Computed values

Experimentally, TeO2 (P41212) has an electronic permittivity of 5.38 (alpha, tetragonal paratellurite, single crystal, along c, 300 K, FT-IR reflectance). paratellurite (tellurium dioxide) was studied in B3LYP, where its ε_inf equals 4.42.
In experiments on RbBr (Fm-3m), the electronic permittivity is 2.3 (square of refractive index). Within revPBE, NaCl-type rubidium bromide is found to have an ε_inf of 2.32.
Within r2SCANh, chalcostibite copper antimony disulfide is found to have an ε_inf of 10.2.
Be2(BO3)(OH) (Pbca) was studied in PBE+D3, where its ε_inf equals 2.66.
Experimentally, ZnSiAs2 (I-42d) has an electronic permittivity of 10.475 (along c). chalcopyrite zinc silicon arsenide was studied in r2SCAN0, where its ε_inf equals 9.41.
Experiment gives Bi2O2Se (I4/mmm) an electronic permittivity of 13.3 (single crystal, in the basal plane, infrared reflectivity fit). Bi2O2Se (I4/mmm) was studied in BLYP, where its ε_inf equals 12.7.
Within PBE+D3, wolframite nickel tungstate is found to have an ε_inf of 8.64.
Within BLYP, siderite (FeCO3) (R-3c) is found to have an ε_inf of 5.33.
Within PBEsol, BaGa2Si2O8 (C2/c) is found to have an ε_inf of 2.89.
monoclinic CaTe2O5 (P21/c) was studied in BLYP, where its ε_inf equals 3.43.
When PbF2 (Fm-3m) is measured, the electronic permittivity is 2.9 (fluorite, approximate value). beta-lead fluoride was studied in PBE+D3, where its ε_inf equals 3.31.
Experimentally, TiO2 (P42/mnm) has an electronic permittivity of 7.33 (rutile, low temperature). Within RPBE, rutile (titanium dioxide) is found to have an ε_inf of 7.81.
Experimentally, Mg2Si (Fm-3m) has an electronic permittivity of 13.3 (300 K, quoted from Madelung's handbook). Within PBEsol, antifluorite magnesium silicide (at the r²SCAN equilibrium geometry) (remark: on the structure from r²SCAN) is found to have an ε_inf of 15.6.
As measured, Sb2S3 (Pnma) has an electronic permittivity of 9.5 (along c, 320 K, infrared reflectance). stibnite antimony trisulfide (cell and ions relaxed in r2SCAN+rVV10) was studied in r2SCAN+rVV10 with independent particles and G0W0's gap, where its ε_inf equals 11.2.
As measured, MnWO4 (P2/c) has an electronic permittivity of 6.25 (monoclinic wolframite-type, single crystal, along c, 10 K, polarized infrared reflectivity). monoclinic manganese tungstate (P2/c) (cell and ions relaxed in r2SCAN+rVV10) was studied in HSE06 (remark: on the structure from r²SCAN+rVV10), where its ε_inf equals 5.01.
hexagonal lead chlorophosphate (P63/m) was studied in HSE06+D3, where its ε_inf equals 3.97.
As measured, BeO (P63mc) has an electronic permittivity of 2.95 (wurtzite). wurtzite beryllium oxide (P63mc) (at the r²SCAN equilibrium geometry) was studied in r2SCAN with independent particles and G0W0's gap, where its ε_inf equals 2.65.
Within LDA, LiNb3O8 (P21/c) is found to have an ε_inf of 5.77.
Within HSE06, Ba2ZnSi2O7 (C2/c) is found to have an ε_inf of 2.87.
In experiments on TlSbS2 (P-1), the electronic permittivity is 10.732 (300 K, refractive index dispersion). triclinic thallium antimony sulfide was studied in LDA, where its ε_inf equals 14.2.
As measured, CuBr (F-43m) has an electronic permittivity of 4. Within r2SCAN with independent particles and HSE06's gap, gamma-CuBr (F-43m) (on the r2SCAN structure) is found to have an ε_inf of 4.46.
As measured, SrTiO3 (Pm-3m) has an electronic permittivity of 5.1 (cubic perovskite, single crystal, ellipsometry). Within PBE+D3, tausonite (strontium titanate) is found to have an ε_inf of 6.25.
Within B3LYP, perovskite gadolinium scandate is found to have an ε_inf of 4.22.
When MoSe2 (P63/mmc) is measured, the electronic permittivity is 17.1 (2H, in the basal plane, infrared reflectivity). 2H-molybdenum diselenide was studied in HSEsol, where its ε_inf equals 11.9.
zincochromite (zinc chromite) was studied in BLYP, where its ε_inf equals 5.93.
CaC2-type barium peroxide was studied in B3LYP, where its ε_inf equals 3.13.
Experiment gives ZrO2 (P42/nmc) an electronic permittivity of 4.9 (tetragonal, orientation average). Within HSE06, t-zirconia is found to have an ε_inf of 4.74.
Within B3LYP, zincospiroffite (Zn2Te3O8) (remark: it relaxed far from the starting structure) is found to have an ε_inf of 3.48.
Within r2SCAN+U with independent particles and HSE06's gap, BaMnO3 (P63mc) (on the r2SCAN+U structure) is found to have an ε_inf of 4.68.
Within PBE, orthorhombic BaHo2ZnO5 (Pnma) is found to have an ε_inf of 4.54.
α-bismuth niobate was studied in r2SCAN0, where its ε_inf equals 4.90.
Experiment gives PbTe (Fm-3m) an electronic permittivity of 32.8. rock-salt lead telluride (Fm-3m) was studied in BLYP, where its ε_inf equals 23.9.